Formula & Symmetry & System & Theory & Remark & Result & experiment \\
\hline
Au$_2$Sc & I4/mmm & - & HSE06, corrected for spin-orbit coupling & - & formation energy -0.87 eV/atom & formation enthalpy -250.2 kJ/mol (high-temperature direct synthesis calorimetry) \\
Ni$_2$Si & Pnma & - & RPBE & - & elastic constant C33 305 GPa; elastic constant C44 49.8 GPa; elastic constant C66 64.1 GPa & - \\
zinc-blende AsGa & - & - & optB88-vdW & - & volume 23.6 Å³/atom & volume 22.59 Å³/atom (diffraction) \\
CrBr3 & R-3 & - & RPBE & it relaxed far from the starting structure; the highest polar mode's & TO phonon at Γ 279 cm⁻¹ & - \\
ISbSe & Pnma & - & DFT-PBE & - & lattice constant a 9.155 Å; lattice constant b 4.183 Å; lattice constant c 11.275 Å & a = 8.698, b = 4.127, c = 10.412 Å (structure determination, on the paper's own axes) \\
chalcopyrite As$_2$CdSi & I$\bar{4}$2d & r2SCAN-D4 optimized structure & DFT-r2SCAN & of the electrons alone, at long wavelengths & refractive index 3.36; birefringence 0.0161 & - \\
La$_3$LuSe$_6$ & Pnnm & - & AM05 & - & volume 26.4 Å³/atom & volume 26.68 Å³/atom (193 K, diffraction) \\
monoclinic NaS$_2$Sb & C2/c & - & DFT-HSE06 & - & calculated least direct gap 1.68 eV & NaS2Sb (alloy, Fm-3m): smallest direct gap 2.0 eV (film, optical absorption) \\